Computed values

Calculations on SrCd$_2$ (P6/mmm, #191) with DFT-r2SCAN yield a crystal density of 5.84 g cm⁻³, an energy relative to competing phases of 19 meV atom⁻¹, an atomization energy per atom of 1.67 eV/atom and a DOS(E$_F$) of 0.70 per eV per atom.
Calculations on rhombohedral FeF$_3$ (R$\bar{3}$c, #167) (transition: Néel) with r²SCAN+U yield an energy of the spin-disordered state relative to the magnetically ordered state of 68 meV per spin, a ratio of spin-disordered to spin-ordered local moment magnitude of 101 % and a pressure of the spin-disordered paramagnetic state relative to the magnetically ordered state of 0.6 GPa.
With DFT-r2SCAN, we obtain for MnFeSb (P63mc) a total magnetic moment per atom of 0.00 μ_B/atom.
Calculations on Sr$_3$Fe$_2$W$_2$O$_{12}$ (P$\bar{4}$, #81) with r²SCAN+U yield a theoretical bandgap energy of 1.76 eV.
Calculations on Ta5Pd4Si4 (I4/m) with DFT-PBE yield a V/N of 15.6 Å^3/atom.
With r²SCAN+D4, we obtain for PH$_2$Cl$_3$ (R$\bar{3}$, #148) (spin-unpolarized) a crystal density of 1.89 g cm⁻³.
With r²SCAN+rVV10, we obtain for NaFeN (P4/nmm, #129) a largest atomic magnetic moment of 2.25 μ_B, a saturation magnetization of 0.00 T, an abs((N_↑ − N_↓)/(N_↑ + N_↓)) at E$_F$ of 0.0 % and a min(E$_{non}$-FM) − E$_{FM}$ of -206 meV per magnetic atom.
With r²SCAN+rVV10, we obtain for Cs₂CeI₄Cl₂ (I4/mmm) a total magnetic moment per atom of 0.00 μ_B/atom.
With r²SCAN+U, we obtain for CoMnF$_6$ (C2/c, #15) a crystal density of 2.79 g cm⁻³ and an energy relative to competing phases of 62 meV atom⁻¹.
Calculations on ZrTaCoB$_6$ (Pmma, #51) with DFT-r2SCAN yield a compression modulus of 280 GPa.
Calculations on Mn$_4$As$_2$Te (R3m, #160) with r²SCAN+rVV10 yield a total magnetic moment per atom of 0.00 μ_B/atom.
With r²SCANh, we obtain for KCu3O4 (P4/mmm) a formation energy per atom of -0.94 eV/atom.
With r²SCAN+rVV10, we obtain for Tl$_2$MgO$_2$ (R$\bar{3}$m, #166) a formation energy per atom of -1.51 eV/atom.
Calculations on La$_3$Zr$_2$SbSe$_2$ (P4/mmm, #123) with DFT-PBE yield a theoretical bandgap energy of 0.00 eV.
With r²SCAN+rVV10, we obtain for BiSbPoS$_2$ (P2$_1$/c, #14) a V/N of 29.3 Å^3/atom.
With r²SCAN+U, we obtain for FeO (P$\bar{1}$, #2) (remark: the magnetic order is undecided) a largest atomic magnetic moment of 3.56 μ_B and an abs((N_↑ − N_↓)/(N_↑ + N_↓)) at E$_F$ of 62 %. Experiment gives FeO (Fm-3m) an ordered moment of 4.03 μB (for Fe, for the composition Fe₀.₉₉O, at 8 K, by neutron diffraction, on a powder).
Calculations on TiVF6 (R-3) with r²SCAN+U yield a V/N of 13.8 Å^3/atom.
Calculations on Ni3Cu (I4/mmm) with DFT-PBE yield a V/N of 11.1 Å^3/atom.
Calculations on double perovskite Ba$_2$YNbO$_6$ with DFT-PBE yield a formation energy per atom of -3.10 eV/atom.
With DFT-r2SCAN, we obtain for LuBiF$_6$ (Pmn2$_1$, #31) a total magnetic moment per atom of 0.00 μ_B/atom.
With DFT-PBE, we obtain for Ca$_2$IrN$_3$ (I4mm, #107) a theoretical bandgap energy of 0.00 eV.
With DFT-HSE06, we obtain for LiNdS$_2$ (P4/nmm, #129) (remark: 4f levels left out) a theoretical E$_g$ (direct) of 0.74 eV.
Calculations on EuCu$_4$As$_2$ (R$\bar{3}$m, #166) with r²SCAN+rVV10 yield a largest atomic magnetic moment of 6.72 μ_B, a saturation magnetization of 0.71 T, an abs((N_↑ − N_↓)/(N_↑ + N_↓)) at E$_F$ of 42 % and a min(E$_{non}$-FM) − E$_{FM}$ of 5 meV per magnetic atom.
Calculations on GeICl (P4mm, #99) with rev-vdW-DF2 yield a total magnetic moment per atom of 0.00 μ_B/atom.